DFT results

Al4Ga4Sb5As3 (No. 156)
functional: PET-OMat-S (machine-learned potential)
shear modulus (Hill average): 30.32 GPa
Young's modulus (Hill average): 75.69 GPa
elastic constant C11: 93.20 GPa
elastic constant C12: 33.63 GPa
elastic constant C13: 21.37 GPa
elastic constant C33: 111.7 GPa

GeSiC2 (No. 186), at the lattice parameters of SnSiC2
functional: PBE
shear modulus (Hill average): 126.6 GPa
Young's modulus (Hill average): 254.7 GPa
elastic constant C11: 270.0 GPa
elastic constant C12: 6.85 GPa
elastic constant C13: -11.85 GPa

RbYF4 (No. 166)
functional: PBEsol
shear modulus (Hill average): 27.01 GPa
Young's modulus (Hill average): 69.57 GPa
elastic constant C11: 98.89 GPa
elastic constant C12: 48.51 GPa
elastic constant C13: 31.23 GPa

3C-GaP
functional: PET-OMat-S+D3(BJ) (machine-learned potential)
shear modulus (Hill average): 51.21 GPa
Young's modulus (Hill average): 127.2 GPa
elastic constant C11: 129.0 GPa
elastic constant C12: 58.60 GPa
elastic constant C44: 65.81 GPa
Poisson's ratio (Hill average): 0.242
measured: shear modulus = 55.3 GPa (isotropic average of measured elastic constants), Young's modulus = 142 GPa, C11 = 140.5 GPa (298 K), C12 = 63.98 GPa (single crystal, 300 K), C44 = 70.47 GPa (zincblende, single crystal, 300 K, n-type, 1-8e16 cm-3), Poisson's ratio = 0.244 (isotropic average of measured elastic constants)